DFT results

Experiment gives MoTe2 (P63/mmc) a highest zone-centre phonon of 290 cm⁻¹ (micro-Raman).
Q: What does rVV10 give for 2H-MoTe2 (P63/mmc) (remark: without LO-TO splitting)?
A: The highest phonon wavenumber at q = 0 (without LO–TO splitting) is 273 cm⁻¹.

Task: estimate the DFT-r2SCAN result for TaTiWMo (F-43m) (remark: without LO-TO splitting).
Answer: highest phonon wavenumber at q = 0 (without LO–TO splitting) 264 cm⁻¹

Q: What does DFT-r2SCAN give for MgHg2Te3 (Cmc21) (remark: without LO-TO splitting)?
A: The highest phonon wavenumber at q = 0 (without LO–TO splitting) is 248 cm⁻¹.

Experiment gives unstrained Sb (rhombohedral beta-phase (grey arsenic type), R-3m) a highest zone-centre phonon of 149.2 cm⁻¹ (Raman spectroscopy).
Q: What does DFT-HSE06 give for rhombohedral antimony (R-3m) ((11-20) plane strained biaxially by +1%) (remark: without LO-TO splitting)?
A: The highest phonon wavenumber at q = 0 (without LO–TO splitting) is 168 cm⁻¹.

Q: What does DFT-r2SCAN give for Cd3HgZn2Te6 (P3m1) (P = 1.5 GPa) (remark: without LO-TO splitting)?
A: The highest phonon wavenumber at q = 0 (without LO–TO splitting) is 195 cm⁻¹.

Task: estimate the PET-MAD-S 1.6+D3(BJ) (machine-learned potential) result for LuSc3N4 (P-43m) (remark: without LO-TO splitting).
Answer: highest phonon wavenumber at q = 0 (without LO–TO splitting) 604 cm⁻¹

Task: estimate the vdW-DF3-opt1 result for K2NiF4-type C2S (I4/mmm) (remark: without LO-TO splitting).
Answer: highest phonon wavenumber at q = 0 (without LO–TO splitting) 743 cm⁻¹

Q: What does DFT-r2SCAN give for TiSi3C4 (Pmm2) ((001) plane strained biaxially by +1%) (remark: without LO-TO splitting)?
A: The highest phonon wavenumber at q = 0 (without LO–TO splitting) is 839 cm⁻¹.

When Cu3N (cubic anti-ReO3, Pm-3m) is measured, the highest zone-centre phonon is 629.1 cm⁻¹ (film, FTIR reflectivity and transmissivity).
Task: estimate the DFT-r2SCAN result for anti-ReO3 cuprous nitride (remark: without LO-TO splitting).
Answer: highest phonon wavenumber at q = 0 (without LO–TO splitting) 668 cm⁻¹

Task: estimate the DFT-HSE06 result for Ti2PdSi2 (Immm) (remark: without LO-TO splitting).
Answer: highest phonon wavenumber at q = 0 (without LO–TO splitting) 507 cm⁻¹

Task: estimate the PET-OMat-S (machine-learned potential) result for SnSi4C (Imm2) (remark: without LO-TO splitting).
Answer: highest phonon wavenumber at q = 0 (without LO–TO splitting) 545 cm⁻¹

In experiments on unstrained HfS3 (monoclinic P2_1/m, P21/m), the highest zone-centre phonon is 524 cm⁻¹ (single crystal, 300 K, Raman).
Q: What does r²SCAN+D3(BJ) give for hafnium trisulfide (HfS3) (P21/m) ([100] axis strained uniaxially by +1%) (remark: without LO-TO splitting)?
A: The highest phonon wavenumber at q = 0 (without LO–TO splitting) is 535 cm⁻¹.

Q: What does DFT (LDA) give for NiPt (Pm-3m) (lattice fixed to that of NiAl) (remark: without LO-TO splitting)?
A: The highest phonon wavenumber at q = 0 (without LO–TO splitting) is 276 cm⁻¹.

Task: estimate the MACE-MPA-0 (machine-learned potential) result for Zr3C2N (P-3m1) (remark: without LO-TO splitting).
Answer: highest phonon wavenumber at q = 0 (without LO–TO splitting) 591 cm⁻¹

Task: estimate the rVV10 result for BaBi2S4 (R-3m) (remark: without LO-TO splitting).
Answer: highest phonon wavenumber at q = 0 (without LO–TO splitting) 252 cm⁻¹

Task: estimate the CHGNet 0.3.0 (machine-learned potential) result for Ti6O (P-31m) ([11-20] axis strained uniaxially by -1%) (remark: without LO-TO splitting).
Answer: highest phonon wavenumber at q = 0 (without LO–TO splitting) 196 cm⁻¹

Q: What does DFT-HSE06 give for AgZn2InSe4 (I-42m) (-4.5% biaxial strain parallel to (001), zero out-of-plane strain) (remark: without LO-TO splitting)?
A: The highest phonon wavenumber at q = 0 (without LO–TO splitting) is 251 cm⁻¹.

Task: estimate the DFT-HSE06 result for BaV2P2 (I4/mmm) (remark: without LO-TO splitting).
Answer: highest phonon wavenumber at q = 0 (without LO–TO splitting) 382 cm⁻¹

Task: estimate the SevenNet-0 (machine-learned potential) result for Ge2Sn5Si (Cmm2) (-3% biaxial strain in the (001) plane) (remark: without LO-TO splitting).
Answer: highest phonon wavenumber at q = 0 (without LO–TO splitting) 345 cm⁻¹

Q: What does DFT-r2SCAN give for Pb2SSe (I41/amd) (remark: without LO-TO splitting)?
A: The highest phonon wavenumber at q = 0 (without LO–TO splitting) is 175 cm⁻¹.

Task: estimate the PET-OMat-S (machine-learned potential) result for Co2NiAl2 (R3m) (remark: without LO-TO splitting).
Answer: highest phonon wavenumber at q = 0 (without LO–TO splitting) 381 cm⁻¹

Q: What does DFT-HSE06 give for TiPtHg (P4/nmm) (remark: without LO-TO splitting)?
A: The highest phonon wavenumber at q = 0 (without LO–TO splitting) is 266 cm⁻¹.

In the lab, LiF (Fm-3m) shows a highest zone-centre phonon of 305.2 cm⁻¹.
Q: What does vdW-DF3-opt2 give for LiF (I4/mmm) (remark: without LO-TO splitting)?
A: The highest phonon wavenumber at q = 0 (without LO–TO splitting) is 459 cm⁻¹.

Task: estimate the DFT-r2SCAN result for Ca4PAsBr2 (P2/m) (remark: without LO-TO splitting).
Answer: highest phonon wavenumber at q = 0 (without LO–TO splitting) 277 cm⁻¹